Calculated properties

Crystal  Symmetry  Case  Method  Remark  Result  experiment
monoclinic MoO<sub>6</sub>W  Pm, No. 6  -  DFT (r2SCAN)  doubtful  hole effective mass m<sub>h</sub>* harmonically averaged over directions 1.745 m0  -
Li2Fe2PAs  Cmm2  under +1% of biaxial strain in the (110) plane  DFT (PBEsol)  -  N(E) within ~0.4 eV of E<sub>F</sub> 0.539 states/eV per atom  -
orthorhombic Al<sub>4</sub>MoRu  Cmmm, No. 65  point defect Zn<sub>Al</sub> (next to 9 Al, 2 Mo and 3 Ru), substitution level 1/24  RPBE  doubtful: it includes the strain energy of another functional's geometry  substitutional energy 0.93 eV  -
monoclinic GeO<sub>6</sub>Si<sub>2</sub>  C2, No. 5  neutral point defect V<sub>Si</sub>, 36-atom host supercell  HSE06@PBE  -  calculated largest E<sub>g</sub> near the Fermi energy 2.466 eV; calculated HOMO-LUMO gap 1.327 eV; net μ<sub>spin</sub> per cell 2 μB; highest spin magnetic moment among all atomic sites 0.487 μB  -
NbWS2Se2  P-6m2  neutral W-on-Nb antisite, 24-atom cell, from the pure elements  optB88-vdW  doubtful: it includes the strain energy of another functional's geometry  formation energy E<sub>f</sub> 0.82 eV  -
(100) monoclinic Co<sub>3</sub>Ni<sub>2</sub>Si<sub>10</sub> surface  C2/m, No. 12  10.8 Å thick layer  DFT (LDA)  -  nearest-neighbor distance averaged over all atoms 2.258 Å; slab thickness between the outermost nuclei 9.600 Å; closest atom–atom distance 2.211 Å  -
orthorhombic MoSe<sub>4</sub>W  Pmma, No. 51  sheet, 2-layer stack  HSE06@PBE  -  calculated minimum direct energy gap 1.791 eV  bulk MoSe4W (alloy, P63/mmc): smallest direct gap = 1.6 eV (80 K, reflectance)
tetragonal F<sub>2</sub>HfTe  P4/mmm, No. 123  hafnium-site vanadium, substitution level 1/8  DFT (PBEsol)  doubtful: the moment doesn't fit the electron count, so bands are partly filled on this k-mesh  net μ<sub>spin</sub> per cell 1.564 μB; highest spin magnetic moment among all atomic sites 1.993 μB  -
α-germanium selenide  Pnma, No. 62  sheet, 2-layer stack  rev-vdW-DF2  doubtful  hole effective mass m<sub>h</sub>* harmonically averaged over directions 0.214 m0  -
TaW3Se8  P-6m2  -  PBE+D3(BJ)  -  formation energy per atom -0.61 eV per atom  -
rhombohedral zinc germanium nitride  R3m, No. 160  neutral point defect O<sub>i</sub>, biaxially strained by -0.8% in the (0001) plane (ordered-cell indices), supercell of 28 atoms, chemical potentials of the pure elements  DFT (PBE)  doubtful: it includes the strain energy of another functional's geometry  formation energy E<sub>f</sub> 1.45 eV  -
orthorhombic Al<sub>2</sub>Sb<sub>2</sub>TiZr  F222, No. 22  point defect As<sub>Sb</sub>, doped with 25% arsenic  DFT (r2SCAN)  -  N(E) within ~0.4 eV of E<sub>F</sub> 0.420 states/eV per atom  -